DFT results

crystal	symmetry	case	functional	remark	result	experiment
hexagonal Ba2CuTe3	P-6	-	PBE+D3	doubtful: it includes the strain energy of another functional's geometry	formation enthalpy -0.72 eV per atom	-
Ti2Sn2S5Se3	Pm	-0.8% uniaxial strain along [100]	rev-vdW-DF2	-	volume 22.2 Å3/atom	-
trigonal magnesium orthogermanate	P-3m1	-0.5% (0001) biaxial strain	GGA-PBE	-	unit-cell edge length a 6.035 angstrom; cell length c 5.002 angstrom; ρ_calc 3.899 g/cm³; average nearest-neighbor distance ⟨dNN⟩ 1.869 angstrom; min. Mg–1NN distance 2.039 angstrom; maximum first-shell bond length around magnesium 2.221 angstrom	unstrained Mg2GeO4 (olivine, Pnma): density = 4.029 g/cm³ (single crystal, 298 K)
tetragonal ReMoO6	P4/mmm	pressure: 2.5 GPa	PBE+U	-	calculated electronic band gap 0.00 eV	-
fluorite-type PtSn2	Fm-3m	-	GGA-PBE	-	ρ_calc 10.21 g/cm³; average nearest-neighbor distance ⟨dNN⟩ 2.837 angstrom; unit-cell edge length a 6.553 angstrom; mean bond length between the Sn site and its 4 nearest neighbours 2.837 angstrom	a = 6.432 Å (polycrystal, Guinier powder XRD)
trigonal InGa2YN4	P3m1	-	PW91	-	average electron effective mass 0.14 mₑ	-
hexagonal ordered Zn0.75Hg0.25Te	P63mc	-	HSE06@PBE	-	calculated direct band gap 1.585 eV	-
orthorhombic chromium(VI) oxide	Ama2	-2.4% (001) biaxial strain	r2SCAN+rVV10	doubtful	directionally averaged hole effective mass (harmonic mean) 2.336 mₑ	-